Relaxed structures from a DFT study of interstitial Pd in LiNbO3 (R3c)

They can include metastable forms and reference structures, such as a clean host or a free molecule. Learned potentials proposed many of the starting structures, and made any amorphous part.

A periodic cell (Li16Nb16O48Pd, charge +4), relaxed in r2SCAN with forces of up to 0.34 eV/Å left:
81
Lattice="-5.1376 -8.8986 0 -10.2753 0 0 -5.1376 -2.9662 -9.2559" pbc="T T T"
Li -15.375 -11.848 -9.206
Nb -15.36 -5.913 -9.088
Nb -17.87 -10.374 -8.539
Nb -12.856 -10.424 -8.538
Nb -10.273 -5.85 -8.536
O -14.514 -10.557 -7.654
O -9.347 -10.611 -7.669
O -12.179 -8.793 -7.669
O -9.2 -7.249 -7.665
O -17.265 -8.846 -7.612
O -14.498 -7.214 -7.606
O -11.908 -6.09 -7.625
O -6.669 -6.049 -7.604
O -14.716 -4.504 -7.611
O -9.549 -4.354 -7.649
O -11.807 -2.85 -7.644
O -6.698 -2.816 -7.613
Li -10.242 -8.889 -7.1
Li -15.394 -8.932 -6.942
Li -12.769 -4.439 -6.941
Li -7.699 -4.4 -6.939
Pd -15.381 -5.916 -6.405
Nb -12.73 -7.503 -6.259
Nb -7.807 -7.421 -6.262
Nb -5.06 -2.823 -6.262
Nb -10.243 -2.956 -6.207
O -16.232 -7.434 -5.357
O -13.634 -5.89 -5.373
O -6.005 -4.421 -5.373
O -16.028 -10.283 -5.342
O -10.959 -10.293 -5.324
O -8.669 -8.805 -5.329
O -13.787 -8.746 -5.321
O -11.107 -7.558 -5.322
O -8.351 -5.889 -5.319
O -11.273 -4.305 -5.337
O -8.56 -3.175 -5.336
O -13.732 -3.128 -5.32
Li -17.883 -10.383 -4.645
Li -10.265 -5.86 -4.639
Li -7.705 -1.521 -4.648
Li -5.112 -5.948 -4.078
Nb -15.358 -8.88 -3.889
Nb -10.234 -8.878 -3.924
Nb -7.669 -4.455 -3.894
Nb -12.831 -4.423 -3.895
O -6.793 -9.058 -3.088
O -11.82 -5.806 -3.076
O -6.977 -2.891 -3.079
O -11.918 -9.034 -3.02
O -14.72 -7.351 -2.953
O -9.534 -7.362 -3.008
O -6.668 -5.775 -2.955
O -9.343 -4.643 -3.03
O -4.197 -4.645 -2.962
O -12.155 -2.88 -3.038
O -4.149 -1.359 -3.003
O -9.236 -1.339 -3.021
Li -10.247 -2.96 -2.812
Li -7.604 -7.407 -2.312
Li -12.84 -7.339 -2.316
Li -5.14 -3.02 -2.313
Nb -10.218 -6.002 -1.661
Nb -7.601 -1.388 -1.671
Nb -2.631 -1.449 -1.662
Nb -5.101 -5.917 -1.482
O -11.028 -4.396 -0.78
O -8.587 -2.906 -0.775
O -11.11 -1.556 -0.775
O -13.492 -8.892 -0.675
O -8.358 -8.799 -0.726
O -11.252 -7.303 -0.726
O -6.13 -7.267 -0.656
O -13.699 -6.131 -0.651
O -8.626 -6.066 -0.671
O -5.758 -4.349 -0.664
O -3.479 -2.797 -0.68
O -5.976 -1.65 -0.716
Li -5.104 -8.796 -0.033
Li -7.589 -4.484 -0.023
Li -2.613 -4.47 -0.026

A periodic cell (Li16Nb16O48Pd), relaxed in r2SCAN with forces of up to 0.24 eV/Å left:
81
Lattice="-5.1376 -8.8986 0 -10.2753 0 0 -5.1376 -2.9662 -9.2559" pbc="T T T"
Li -15.406 -11.814 -9.23
Li -7.712 -7.298 -9.239
Nb -17.878 -10.225 -8.583
Nb -15.388 -5.973 -8.607
Pd -14.322 -3.536 -8.637
Nb -12.767 -10.398 -8.534
Nb -10.282 -5.893 -8.531
O -14.463 -10.553 -7.659
O -12.105 -8.843 -7.668
O -14.373 -7.338 -7.71
O -9.301 -7.261 -7.653
O -6.862 -6.126 -7.747
O -11.799 -2.753 -7.684
O -17.215 -8.772 -7.634
O -11.966 -6.082 -7.647
O -9.588 -4.371 -7.641
O -6.705 -2.849 -7.595
O -9.274 -10.458 -7.55
O -14.914 -4.731 -7.173
Li -15.344 -8.894 -7.017
Li -10.241 -8.854 -6.899
Li -7.672 -4.421 -6.91
Li -12.765 -4.468 -6.771
Nb -12.834 -7.402 -6.262
Nb -7.699 -7.329 -6.25
Nb -10.274 -2.921 -6.238
Nb -5.134 -2.904 -6.177
O -16.134 -10.276 -5.369
O -13.827 -8.783 -5.37
O -8.671 -8.709 -5.361
O -11.159 -7.574 -5.354
O -8.382 -5.8 -5.363
O -11.281 -4.301 -5.363
O -10.978 -10.273 -5.315
O -16.291 -7.493 -5.348
O -13.49 -5.906 -5.305
O -13.731 -3.139 -5.322
O -8.64 -3.073 -5.297
O -6.191 -4.208 -5.217
Li -7.735 -10.35 -4.655
Li -12.819 -10.348 -4.564
Li -10.26 -5.89 -4.618
Li -5.138 -5.827 -4.647
Nb -15.412 -8.838 -4.031
Nb -10.286 -8.847 -3.923
Nb -12.817 -4.448 -3.898
Nb -7.717 -4.406 -3.889
O -9.451 -4.618 -3.081
O -4.126 -1.343 -3.075
O -11.921 -9.092 -3.034
O -6.75 -9.04 -2.98
O -14.771 -7.35 -3.01
O -9.571 -7.327 -3.036
O -11.866 -5.823 -3.029
O -6.747 -5.763 -2.994
O -4.258 -4.614 -3.044
O -12.164 -2.901 -3.048
O -7.061 -2.858 -2.989
O -9.336 -1.26 -2.973
Li -12.826 -7.435 -2.403
Li -7.701 -7.378 -2.3
Li -10.298 -2.944 -2.331
Li -5.158 -2.923 -2.339
Nb -10.222 -5.886 -1.615
Nb -5.127 -5.85 -1.603
Nb -7.758 -1.519 -1.557
Nb -2.632 -1.477 -1.636
Li -15.593 -8.864 -1.374
O -13.477 -8.626 -0.977
O -8.747 -3.052 -0.869
O -6.117 -7.266 -0.755
O -11.221 -1.727 -0.805
O -8.375 -8.831 -0.708
O -11.219 -7.259 -0.713
O -8.583 -6.113 -0.712
O -13.748 -6.002 -0.668
O -11.019 -4.43 -0.717
O -5.853 -4.355 -0.71
O -3.639 -2.826 -0.745
O -6.088 -1.613 -0.671
Li -7.711 -4.483 -0.002

A periodic cell (Li16Nb16O48Pd), relaxed in r2SCAN with forces of up to 0.24 eV/Å left:
81
Lattice="-5.1376 -8.8986 0 -10.2753 0 0 -5.1376 -2.9662 -9.2559" pbc="T T T"
Li -12.847 -7.522 -9.196
Li -5.125 -3.07 -8.836
Nb -18.004 -10.489 -8.588
Nb -12.842 -10.456 -8.567
Nb -15.42 -6 -8.557
Nb -10.335 -5.897 -8.637
O -14.52 -10.637 -7.709
O -17.358 -8.919 -7.705
O -12.167 -8.901 -7.694
O -9.327 -7.338 -7.702
O -11.95 -6.176 -7.651
O -6.851 -6.142 -7.718
O -9.608 -4.435 -7.679
O -11.856 -2.917 -7.669
O -9.388 -10.654 -7.644
O -14.451 -7.346 -7.627
O -14.771 -4.458 -7.597
O -6.708 -2.886 -7.642
Li -15.452 -8.979 -7.162
Li -10.292 -8.991 -6.95
Li -12.874 -4.495 -6.956
Li -7.699 -4.486 -6.943
Nb -7.853 -7.432 -6.355
Nb -12.817 -7.441 -6.26
Nb -10.273 -3.037 -6.24
Nb -5.137 -3.026 -6.166
O -16.139 -10.343 -5.454
O -8.528 -3.16 -5.481
O -10.966 -10.362 -5.365
O -13.837 -8.845 -5.421
O -8.7 -8.812 -5.368
O -16.344 -7.539 -5.444
O -8.388 -5.891 -5.408
O -11.264 -4.41 -5.363
O -11.177 -7.658 -5.336
O -13.536 -5.941 -5.342
O -6.145 -4.387 -5.321
O -13.729 -3.202 -5.32
Li -12.823 -10.359 -4.698
Li -10.265 -6.037 -4.651
Li -5.168 -5.915 -4.619
Li -2.599 -1.532 -4.631
Nb -15.504 -8.784 -4.23
Nb -10.277 -8.978 -3.889
Nb -12.842 -4.538 -3.913
Nb -7.734 -4.437 -3.941
O -9.43 -5.058 -3.151
O -6.734 -9.158 -3.053
O -14.813 -7.398 -3.073
O -6.869 -2.923 -3.071
O -4.091 -1.441 -3.052
O -11.931 -9.132 -3.024
O -9.585 -7.523 -2.958
O -11.898 -5.904 -3.001
O -6.758 -5.804 -3.001
O -4.247 -4.688 -3.029
Pd -9.834 -3.073 -3.007
O -12.169 -2.99 -3.04
O -9.262 -1.112 -3.05
Li -12.87 -7.528 -2.312
Li -7.724 -7.452 -2.327
Li -5.082 -2.99 -2.34
Li -15.399 -8.919 -1.678
Nb -7.818 -1.669 -1.719
Nb -10.309 -6.01 -1.575
Nb -5.17 -5.954 -1.625
Nb -2.538 -1.555 -1.618
O -6.086 -7.433 -0.765
O -13.613 -8.948 -0.738
O -8.377 -8.922 -0.742
O -11.296 -7.407 -0.734
O -13.774 -6.193 -0.74
O -8.611 -6.178 -0.716
O -5.854 -4.463 -0.705
O -3.55 -2.911 -0.738
O -6.057 -1.739 -0.741
O -11.123 -1.598 -0.698
O -10.983 -4.511 -0.624
O -8.603 -2.92 -0.527
Li -5.158 -0.065 -0.069
Li -12.878 -4.533 -0.008

A periodic cell (Li38Nb38O114Pd), relaxed in r2SCAN with forces of up to 0.11 eV/Å left:
191
Lattice="7.7065 10.3818 4.6279 12.8441 -1.4831 -4.6279 -5.1376 11.8649 -4.6279" pbc="T T T"
Li 7.698 10.39 -8.832
O 8.374 8.956 -7.634
O 6.14 10.523 -7.621
O 8.619 11.677 -7.627
Li 5.14 8.911 -6.928
Li 10.265 8.904 -6.929
Li 7.715 13.344 -6.927
Nb 10.282 5.936 -6.235
Nb 2.577 10.382 -6.228
Nb 7.7 10.386 -6.161
Nb 10.265 14.833 -6.237
O 9.287 4.578 -5.362
O 11.953 5.748 -5.354
O 6.818 5.766 -5.365
O 4.448 7.478 -5.37
O 9.601 7.483 -5.365
O 1.576 9.02 -5.362
O 11.855 9.017 -5.369
O -0.9 10.214 -5.374
O 4.251 10.199 -5.354
O 1.894 11.923 -5.352
O 12.169 11.931 -5.37
O 4.148 13.471 -5.359
O 9.275 13.471 -5.374
O 6.82 14.659 -5.356
O 11.948 14.666 -5.382
O 9.586 16.374 -5.361
O 12.146 2.992 -5.346
O 6.721 9.006 -5.324
O 9.397 10.217 -5.34
O 7.008 11.929 -5.327
O 11.864 17.878 -5.35
Li 10.278 2.986 -4.599
Li 2.566 7.418 -4.622
Li 7.717 7.412 -4.627
Li 12.84 7.41 -4.612
Li 0.002 11.858 -4.631
Li 5.132 11.864 -4.578
Li 10.277 11.881 -4.635
Li 7.708 16.325 -4.629
Li 12.845 16.307 -4.62
Nb 10.277 -0.003 -3.937
Nb 7.697 4.433 -3.932
Nb 12.847 4.443 -3.918
Nb -0.01 8.905 -3.928
Nb 5.122 8.89 -3.906
Nb 10.293 8.895 -3.916
Nb -2.574 13.346 -3.932
Nb 2.573 13.355 -3.916
Nb 7.705 13.365 -3.905
Nb 12.854 13.366 -3.929
Nb 10.276 17.795 -3.916
Nb 15.411 17.806 -3.922
O 5.849 1.546 -3.05
O 3.59 3.068 -3.071
O 13.829 3.065 -3.057
O 11.167 4.266 -3.052
O 8.394 5.997 -3.061
O 0.981 7.534 -3.052
O 6.116 7.514 -3.052
O 3.435 8.704 -3.054
O 8.604 8.721 -3.067
O 13.756 8.681 -3.057
O 0.684 10.446 -3.065
O 10.998 10.438 -3.056
O 15.891 10.517 -3.1
O -1.583 11.977 -3.065
O 8.735 11.991 -3.087
O 0.889 13.175 -3.053
O 11.157 13.189 -3.056
O -1.89 14.87 -3.054
O 3.257 14.903 -3.056
O 13.531 14.923 -3.07
O 0.989 16.401 -3.052
O 6.136 16.442 -3.065
O 3.454 17.63 -3.064
O 8.592 17.637 -3.051
O 13.729 17.638 -3.056
O 8.624 -0.176 -3.028
O 10.97 1.533 -3.037
O 8.701 3.092 -3.044
O 6.034 4.273 -3.043
O 3.267 5.99 -3.042
O 13.538 5.964 -3.032
O 11.281 7.525 -3.049
O -1.685 8.744 -3.05
O 5.795 10.434 -3.047
O 3.58 12.011 -3.025
O 13.797 12.042 -3.007
O 6.036 13.173 -3.041
O 16.318 13.186 -3.033
O 8.407 14.909 -3.046
O 11.26 16.431 -3.042
O 16.386 16.453 -3.038
O 10.961 19.331 -3.036
Li 7.7 10.405 -2.465
Li 7.72 1.484 -2.295
Li -0.007 5.918 -2.323
Li 5.135 5.922 -2.299
Li 10.289 5.925 -2.318
Li 15.415 5.913 -2.307
Li 2.573 10.383 -2.34
Li 12.888 10.376 -2.317
Li -0.007 14.822 -2.305
Li 5.138 14.832 -2.337
Li 10.278 14.843 -2.304
Li 15.402 14.84 -2.3
Li 7.705 19.297 -2.309
Nb -0.018 2.946 -1.595
Nb 5.139 2.945 -1.61
Nb 10.285 2.954 -1.611
Nb 2.557 7.399 -1.616
Nb 7.715 7.374 -1.643
Nb 12.864 7.425 -1.613
Nb 17.943 7.413 -1.58
Nb -0.009 11.865 -1.621
Nb 5.126 11.867 -1.556
Nb 10.321 11.89 -1.646
Nb 15.459 11.869 -1.586
Nb 2.552 16.34 -1.628
Nb 7.72 16.337 -1.618
Nb 12.851 16.326 -1.612
Nb 5.128 20.756 -1.642
O 6.969 11.735 -0.952
O 4.103 10.399 -0.852
O 7.004 8.952 -0.809
O 9.349 10.468 -0.777
O 1.673 11.668 -0.766
O 4.418 13.47 -0.805
O 6.704 14.985 -0.775
O 1.786 0.037 -0.732
O 4.132 1.577 -0.748
O 1.683 2.785 -0.746
O 6.817 2.784 -0.738
O 4.441 4.479 -0.747
O 9.596 4.51 -0.744
O 1.562 6.035 -0.747
O 6.706 6.047 -0.74
O 11.855 6.061 -0.74
O 4.23 7.215 -0.726
O 9.377 7.244 -0.744
O 14.542 7.232 -0.737
O 1.86 8.93 -0.716
O 17.269 8.907 -0.653
O 12.183 8.961 -0.727
O 19.668 10.398 -0.677
O 14.446 10.516 -0.724
O 11.968 11.698 -0.741
O 17.107 11.721 -0.675
O 9.607 13.397 -0.732
O 14.729 13.426 -0.734
O 1.582 14.968 -0.728
O 11.869 14.95 -0.745
O 9.387 16.134 -0.728
O 4.241 16.186 -0.743
O 1.878 17.877 -0.741
O 7.02 17.873 -0.745
O 4.136 19.41 -0.734
O 1.699 20.672 -0.715
Li 2.558 4.438 -0.005
Li 7.707 4.441 -0.002
Li 5.15 8.825 -0.005
Li 10.291 8.894 0.016
Li 15.398 8.896 0.034
Li 2.521 13.354 0.005
Li 7.735 13.435 -0.018
Li 12.86 13.351 -0.001
Li 5.14 17.831 0.008
Nb 7.714 10.43 0.455
Nb 5.122 5.907 0.708
Nb 10.276 5.925 0.686
Nb 2.586 10.352 0.656
Nb 12.859 10.388 0.707
Nb 10.304 14.826 0.704
Nb 5.11 14.892 0.657
Pd 5.204 11.753 1.241
O 6.274 13.637 1.522
O 3.43 5.735 1.556
O 5.805 7.385 1.631
O 10.95 7.481 1.57
O 3.585 9.01 1.591
O 13.854 9.023 1.578
O 8.727 9.106 1.581
O 6.193 9.929 1.581
O 11.196 10.232 1.599
O 8.343 11.851 1.612
O 8.663 14.633 1.613
O 5.807 16.423 1.559
Li 7.718 7.447 2.266
Li 10.275 11.876 2.3
Li 7.724 10.32 2.968

A periodic cell (Li38Nb38O114Pd), relaxed in r2SCAN with forces of up to 0.17 eV/Å left:
191
Lattice="7.7065 10.3818 4.6279 12.8441 -1.4831 -4.6279 -5.1376 11.8649 -4.6279" pbc="T T T"
O 8.393 8.97 -7.673
O 6.116 10.454 -7.687
O 8.562 11.719 -7.689
Li 10.281 8.896 -7.114
Li 5.101 8.878 -6.929
Li 7.685 13.409 -6.944
Nb 7.604 10.418 -6.303
Nb 10.296 5.915 -6.2
Nb 2.566 10.38 -6.231
Nb 10.244 14.852 -6.235
O 12.067 5.794 -5.491
O 12.199 3.048 -5.399
O 9.282 4.551 -5.359
O 6.794 5.739 -5.367
O 9.557 7.517 -5.433
O 1.573 9.016 -5.356
O 11.86 9.032 -5.435
O 4.248 10.208 -5.362
O 9.369 10.319 -5.429
O 1.868 11.913 -5.357
O 6.998 11.922 -5.351
O 12.15 11.927 -5.363
O 4.119 13.437 -5.352
O 9.248 13.487 -5.354
O 11.932 14.652 -5.352
O 11.845 17.915 -5.363
O 4.462 7.481 -5.343
O 6.737 9.032 -5.348
O -0.886 10.222 -5.315
O 6.773 14.673 -5.331
O 9.58 16.379 -5.33
Li 10.293 2.931 -4.669
Li 12.89 7.507 -4.686
Li 2.576 7.421 -4.613
Li 7.678 7.396 -4.622
Li -0.003 11.88 -4.622
Li 5.119 11.867 -4.606
Li 10.265 11.952 -4.621
Li 12.814 16.322 -4.607
Li 7.715 16.283 -4.545
Nb 10.212 9.035 -4.192
Nb 10.227 0.002 -3.934
Nb 7.667 4.426 -3.926
Nb 12.839 4.528 -3.945
Nb 0.019 8.896 -3.9
Nb 5.144 8.909 -3.912
Nb 2.591 13.346 -3.926
Nb -2.589 13.367 -3.911
Nb 7.689 13.362 -3.909
Nb 12.845 13.364 -3.934
Nb 10.242 17.823 -3.922
Nb 15.403 17.793 -3.888
O 11.154 3.888 -3.155
O 8.552 -0.194 -3.062
O 8.322 6.005 -3.069
O 13.678 6.043 -3.067
O 11.329 7.834 -3.055
O 5.831 10.46 -3.055
O 10.901 10.456 -3.061
O -1.584 12.004 -3.059
O 0.878 13.178 -3.057
O 5.787 1.515 -3.047
O 3.547 3.077 -3.04
O 8.644 3.084 -3.005
O 13.841 3.161 -3.02
O 5.998 4.266 -3.048
Pd 10.706 5.872 -3.036
O 3.268 5.991 -3.03
O 1.027 7.533 -3.045
O 6.155 7.573 -3.029
O -1.665 8.715 -3.045
O 3.474 8.727 -3.036
O 8.701 8.715 -3.03
O 13.794 8.752 -3.011
O 0.703 10.443 -3.036
O 16.12 10.46 -3.042
O 3.559 11.983 -3.032
O 8.671 11.993 -3.036
O 13.826 11.987 -3.045
O 6.011 13.185 -3.039
O 11.158 13.171 -3.046
O 16.296 13.173 -3.033
O -1.903 14.905 -3.041
O 3.239 14.876 -3.021
O 8.373 14.9 -3.03
O 13.521 14.892 -3.043
O 0.996 16.435 -3.04
O 6.101 16.436 -2.972
O 16.413 16.444 -3.009
O 11.266 16.453 -3.044
O 3.448 17.631 -3.005
O 8.598 17.614 -3.001
O 13.728 17.628 -3.022
O 10.952 19.349 -3.046
O 10.923 1.406 -2.944
Li 7.672 1.462 -2.301
Li 0.01 5.932 -2.324
Li 5.156 5.944 -2.296
Li 15.457 5.963 -2.282
Li 2.585 10.38 -2.287
Li 7.701 10.379 -2.314
Li 12.83 10.352 -2.321
Li 5.125 14.83 -2.272
Li 15.407 14.836 -2.296
Li -0.013 14.857 -2.307
Li 10.268 14.853 -2.313
Li 7.685 19.271 -2.305
Nb 12.789 7.298 -1.66
Li 10.321 8.92 -1.667
Nb 0.003 2.965 -1.605
Nb 5.126 2.953 -1.603
Nb 10.226 2.993 -1.571
Nb 2.585 7.421 -1.594
Nb 7.749 7.395 -1.597
Nb 17.993 7.399 -1.601
Nb 15.39 11.845 -1.619
Nb 0.042 11.917 -1.641
Nb 5.155 11.868 -1.598
Nb 10.279 11.896 -1.614
Nb 2.569 16.336 -1.594
Nb 7.703 16.316 -1.569
Nb 12.816 16.314 -1.609
Nb 5.134 20.755 -1.525
O 17.284 8.937 -0.756
O 1.863 0.068 -0.706
O 4.125 1.605 -0.726
O 1.68 2.798 -0.73
O 6.801 2.78 -0.728
O 4.463 4.507 -0.721
O 1.598 6.064 -0.712
O 6.753 6.055 -0.718
O 4.27 7.239 -0.735
O 14.489 7.227 -0.728
O 9.428 7.364 -0.673
O 12.093 8.919 -0.729
O 1.915 8.983 -0.742
O 7.047 8.957 -0.749
O 9.359 10.431 -0.746
O 4.178 10.509 -0.733
O 14.402 10.488 -0.737
O 19.543 10.513 -0.728
O 1.683 11.704 -0.728
O 6.847 11.685 -0.743
O 11.941 11.682 -0.736
O 17.071 11.683 -0.714
O 4.46 13.41 -0.721
O 9.574 13.403 -0.723
O 14.717 13.391 -0.726
O 6.716 14.947 -0.697
O 11.837 14.939 -0.733
O 1.565 14.956 -0.726
O 4.236 16.136 -0.709
O 9.39 16.138 -0.714
O 1.873 17.854 -0.695
O 7.022 17.857 -0.7
O 4.149 19.386 -0.68
O 1.687 20.576 -0.724
O 9.544 4.481 -0.617
O 11.93 6.033 -0.533
Li 2.564 4.462 0.023
Li 5.163 8.899 0.005
Li 15.383 8.869 -0.021
Li 7.705 13.347 0.026
Li 12.828 13.326 0.019
Li 2.576 13.358 0.013
Li 5.143 17.792 0.048
Li 7.677 4.441 0.053
Li 10.288 8.862 0.423
Nb 5.138 5.933 0.715
Nb 10.279 5.914 0.728
Nb 12.824 10.34 0.696
Nb 2.585 10.381 0.727
Nb 7.719 10.374 0.699
Nb 5.128 14.823 0.721
Nb 10.279 14.838 0.721
O 3.479 5.771 1.604
O 5.842 7.472 1.579
O 3.601 9.017 1.569
O 8.702 9.036 1.633
O 13.816 8.998 1.585
O 6.061 10.201 1.579
O 11.165 10.182 1.621
O 8.4 11.921 1.569
O 6.124 13.463 1.592
O 8.596 14.653 1.575
O 5.798 16.375 1.606
O 10.923 7.469 1.664
Li 7.711 7.425 2.341
Li 10.271 11.846 2.328
Li 5.151 11.853 2.323
Li 7.69 10.385 4.61

A periodic cell (Li16Nb16O48Pd, charge +1, atomic moments summing to 1 μB), relaxed in r2SCAN with forces of up to 0.30 eV/Å left:
81
Lattice="-5.1376 -8.8986 0 -10.2753 0 0 -5.1376 -2.9662 -9.2559" pbc="T T T"
Li -12.864 -7.493 -9.254
Li -5.152 -3.055 -8.832
Nb -17.998 -10.453 -8.564
Nb -12.841 -10.452 -8.563
Nb -15.429 -5.983 -8.597
Nb -10.29 -5.949 -8.591
O -14.521 -10.647 -7.696
O -17.321 -8.92 -7.683
O -12.159 -8.902 -7.701
O -9.312 -7.356 -7.696
O -14.414 -7.316 -7.696
O -11.954 -6.161 -7.683
O -6.842 -6.164 -7.743
O -9.595 -4.452 -7.663
O -11.879 -2.923 -7.67
O -9.39 -10.652 -7.628
O -14.763 -4.465 -7.624
O -6.727 -2.896 -7.626
Li -15.403 -8.948 -7.158
Li -7.699 -4.512 -6.958
Li -10.307 -8.989 -6.945
Li -12.882 -4.511 -6.937
Nb -12.82 -7.442 -6.278
Nb -7.799 -7.444 -6.326
Nb -10.314 -3.031 -6.271
Nb -5.136 -3.021 -6.175
O -16.148 -10.362 -5.413
O -10.983 -10.383 -5.353
O -13.85 -8.836 -5.443
O -8.698 -8.816 -5.366
O -11.172 -7.664 -5.36
O -16.319 -7.537 -5.446
O -13.525 -5.94 -5.358
O -8.38 -5.903 -5.423
O -11.281 -4.401 -5.362
O -6.167 -4.4 -5.33
O -13.749 -3.21 -5.313
O -8.656 -3.164 -5.318
Li -12.84 -10.367 -4.684
Li -10.27 -6.02 -4.674
Li -15.398 -5.921 -4.633
Li -12.87 -1.545 -4.616
Nb -15.489 -8.802 -4.2
Nb -10.262 -8.97 -3.916
Nb -12.838 -4.539 -3.906
Nb -7.678 -4.494 -3.939
O -9.42 -5.059 -3.162
O -6.746 -9.146 -3.051
O -14.807 -7.396 -3.058
O -4.105 -1.441 -3.064
O -11.942 -9.134 -3.038
O -9.592 -7.527 -2.964
O -11.897 -5.912 -3.007
O -6.753 -5.852 -2.993
O -4.255 -4.703 -3.037
O -12.168 -2.992 -3.036
O -6.941 -2.953 -3.043
O -9.272 -1.106 -3.026
Pd -9.789 -3.076 -2.945
Li -12.876 -7.496 -2.344
Li -7.73 -7.48 -2.305
Li -5.094 -3.014 -2.348
Li -15.416 -8.929 -1.664
Nb -10.314 -6.027 -1.577
Nb -5.154 -5.959 -1.61
Nb -2.554 -1.551 -1.626
Nb -7.694 -1.536 -1.65
O -8.696 -2.922 -0.761
O -13.624 -8.928 -0.719
O -8.374 -8.911 -0.748
O -11.307 -7.416 -0.726
O -6.076 -7.428 -0.741
O -13.764 -6.181 -0.716
O -8.617 -6.188 -0.715
O -10.992 -4.517 -0.663
O -5.847 -4.442 -0.723
O -3.567 -2.903 -0.743
O -6.039 -1.69 -0.714
O -11.142 -1.58 -0.7
Li -12.864 -4.516 -0.031
Li -5.121 -0.043 -0.033
